Calculated properties

| Crystal | Space group | System | Theory | Remark | Formation energy per atom [eV atom⁻¹] | experiment |
|---|---|---|---|---|---|---|
| rhombohedral CdLa2MnO6 | R3 | R3 site ordering, fraction of unlike pairs = 57% | DFT-PBEsol | - | -2.48 | - |
| trigonal Cs2NiTeO6 | P-3m1 | - | DFT-r2SCAN | - | -1.39 | - |
| tetragonal Sc2FeAl4Si2 | I4/mmm | - | DFT-PBEsol | - | -0.54 | - |
| InGa2Al2P5 | C2221 | - | DFT-PBEsol | - | -0.42 | - |
| CoPt7Si2 | I4/mmm | - | MACE-MPA-0 (machine-learned potential) | - | -0.44 | - |
| Ir3Pt2Ag | Cm | - | DFT-PBEsol | - | 0.14 | - |
| Sn3Ge3Pb2 | R3m | - | PET-MAD-S 1.6 (machine-learned potential) | - | 0.12 | - |
| orthorhombic V2MoWS8 | Pmm2 | - | r2SCAN+D3(BJ) | - | -1.04 | - |
| monoclinic Cs2CdSnTeSe3 | Cm | - | DFT-HSE06 | - | -0.90 | - |
| SrCaGeO4 | Cmcm | - | DFT-HSE06 | doubtful: it includes the strain energy of another functional's geometry | -2.53 | - |
| Ti8Fe3Ag | P4/mmm | - | DFT-PBEsol | - | -0.23 | - |
| monoclinic IrGa | P2_1/c | - | DFT-HSE06 | - | -0.48 | IrGa (Pm-3m): formation enthalpy = -86.6 kJ/mol (298 K, direct synthesis calorimetry) |